Simulation summary

At the HSE06@PBE level, Ga₂AlB₃N₆ in Amm2, orthorhombic (at a pressure of 3 GPa) shows a theoretical smallest direct gap of 3.618 eV.
At the SevenNet-l3i5 (machine-learned potential) level, ZrTa₈AlC₆ in P-6m2, hexagonal (under biaxial strain of +1.6% in the (0001) plane, other dimensions fixed) shows an energy relative to the unstrained cell of 9.787 meV/atom and a mean in-plane stress, positive in tension of 7.046 GPa.
At the PET-OMat-S (machine-learned potential) level, TaCu₂ in Fd-3m, cubic shows a formation energy of 0.12 eV per atom.
At the DFT (PBE) level, Cu₃AsP₂Cl₂ in Fmm2, orthorhombic (at a pressure of 1.5 GPa) shows a volume of 20.2 Å³ per atom.
According to MACE-MPA-0 (machine-learned potential), AgSbOS in P3m1, trigonal (remark: doubtful: it relaxed to a cell whose proportions differ from the given one's by over 8%) has a formation energy of -0.43 eV per atom.
According to LDA (VWN), InCd₃ in Pm-3m, cubic has a density of states within about 0.2 eV of the Fermi level of 0.339 states/eV per atom and a mean Fermi velocity of 14.39 10⁵ m/s.
According to DFT (PBEsol), tetragonal TiH₂ ((001) plane strained biaxially by -1.6%) has a volume of 6.9 Å³ per atom. Experiment gives unstrained TiH2 (I4/mmm) a volume of 7.25 Å³/atom (diffraction).
At the MACE-MPA-0 (machine-learned potential) level, LiAg₇ in Fm-3m, cubic shows a lowest optical phonon at the zone centre (negative if imaginary) of 56.22 cm⁻¹.
According to DFT (PBE), CoCu in Pmm2 has a net magnetic moment of 0.78 μB per atom.
According to DFT (PBEsol), MgGeTi₂O₆ in R3, rhombohedral ((11-20) plane strained biaxially by +3%) (remark: doubtful) has a hole mass (harmonic mean over directions) of 4.956 m_e.
At the DFT (PBE) level, Li4CuF5 in I4/mmm (remark: doubtful: it includes the strain energy of another functional's geometry) shows a formation energy of -2.45 eV per atom.
According to r2SCAN meta-GGA, LaYO₃ in P-3m1, trigonal has a static dielectric constant of 24.0. In the lab, LaYO3 (Pnma) shows a static permittivity of 29 (film, La2O3 and Y2O3 combined 1:1).